Calculations on HfZrN2 (P4/mmm) with vdW-DF3-opt1 yield an atomic volume of 11.7 Å³/atom. Calculations on wurtzite beryllium oxide (P6_3mc) with PET-OMAD-S (machine-learned potential) yield an atomic volume of 6.9 Å³/atom. In experiments on it, the volume is 6.90 Å³/atom (diffraction). Calculations on ordered In0.25Al0.75P0.5Sb0.5 (P-4m2) with AM05 yield an atomic volume of 26.0 Å³/atom. Calculations on MgSn2GeO4 (I4mm) with optB88-vdW yield an atomic volume of 17.0 Å³/atom. With DFT-r2SCAN, we obtain for ordered In0.5Ga0.5 (Cmcm) an atomic volume of 22.4 Å³/atom. Calculations on AgBiF4 (I4_1/amd) (ε_biax = +2.4% in the (001) plane) with PBEsol+D3 yield an atomic volume of 15.4 Å³/atom. With DFT-PBEsol, we obtain for titanium dioxide(B) an atomic volume of 11.8 Å³/atom. In the lab, TiO2 (P42/mnm) shows a volume of 10.38 Å³/atom (diffraction). Calculations on MnFe2Ni (I4/mmm) with HSE12s (remark: doubtful) yield an atomic volume of 13.6 Å³/atom. With vdW-DF-cx, we obtain for AlNbO4 (Pnc2) (+0.8% uniaxial strain along [100]) an atomic volume of 10.2 Å³/atom. Calculations on NbCoGa2 (P4/mmm) (-1% uniaxial strain parallel to [100]) with DFT-r2SCAN yield an atomic volume of 13.9 Å³/atom. Calculations on NaSrZnBi (F-43m) with vdW-DF2 yield an atomic volume of 32.6 Å³/atom. Calculations on Au2In2BiSb (P-4m2) (ε_biax = +1% in the (001) plane) with SCAN+rVV10 yield an atomic volume of 25.0 Å³/atom. With mBEEF, we obtain for La2Co2O3S2 (I4/mmm) (remark: not the ground state) an atomic volume of 16.0 Å³/atom. With DFT-PBEsol, we obtain for Cs2AlH5 (P4/mmm) an atomic volume of 18.9 Å³/atom. Calculations on double perovskite strontium aluminum niobate with DFT (LDA) yield an atomic volume of 11.4 Å³/atom. With SevenNet-l3i5 (machine-learned potential), we obtain for Mg2Rh (I4/mcm) an atomic volume of 18.5 Å³/atom. With r²SCAN+SOC, we obtain for TaV2SiC4 (P3m1) an atomic volume of 11.7 Å³/atom. Calculations on LuPd (Cmcm) with DFT-r2SCAN yield an atomic volume of 20.8 Å³/atom. Experimentally, LuPd (Pm-3m) has a volume of 19.91 Å³/atom (diffraction). With DFT-PBEsol, we obtain for Cu2ZnSnSeS3 (Cm) an atomic volume of 20.2 Å³/atom. Calculations on ordered In0.25Ga0.75P0.75Sb0.25 (P3m1) (ε_biax = -0.8% in the (11-20) plane) with PET-OMat-S (machine-learned potential) yield an atomic volume of 24.2 Å³/atom. Calculations on KAu2PSe4 (I222) (external pressure of 6 GPa) with DFT-PBEsol yield an atomic volume of 22.3 Å³/atom. Calculations on GaAl3As4 (R3m) with DFT-PBEsol yield an atomic volume of 22.8 Å³/atom. With optPBE-vdW, we obtain for ordered NaCd0.5Zn1.5Al0.5Ga0.5Te4 (P1) an atomic volume of 33.5 Å³/atom. Calculations on Ti3In (Pmmn) with PET-OMat-S (machine-learned potential) yield an atomic volume of 18.2 Å³/atom. Calculations on beta-tungsten(VI) oxide (Pbcn) (-0.5% uniaxial strain parallel to [100]) with DFT-PBEsol (remark: doubtful: the cells may differ in a second way, such as a distortion that only some of them made, so their differences needn't come from the stated change) yield an atomic volume of 13.8 Å³/atom. When unstrained WO3 (P21/c) is measured, the volume is 13.22 Å³/atom (diffraction). With DFT-r2SCAN, we obtain for ordered Sn0.3Si0.7 (I-4m2) an atomic volume of 24.0 Å³/atom. Calculations on CaAg2In (Fm-3m) with DFT-HSE06 yield an atomic volume of 22.0 Å³/atom. Calculations on TiAlCo2 (P4/mmm) with DFT-PBEsol yield an atomic volume of 12.0 Å³/atom. Calculations on SnPbGe2 (Pmc2_1) (ε_biax = +0.8% in the (001) plane) with DFT-r2SCAN yield an atomic volume of 30.6 Å³/atom. Calculations on B2 rhodium aluminide (Pm-3m) (ε_biax = -1% in the (111) plane) with PET-OMat-S (machine-learned potential) yield an atomic volume of 13.3 Å³/atom. Calculations on Hg2Be3S3Te2 (R3m) with r²SCAN+D3(BJ)-ATM yield an atomic volume of 21.6 Å³/atom. With DFT-r2SCAN, we obtain for Nb7Cr (Cmmm) an atomic volume of 17.2 Å³/atom.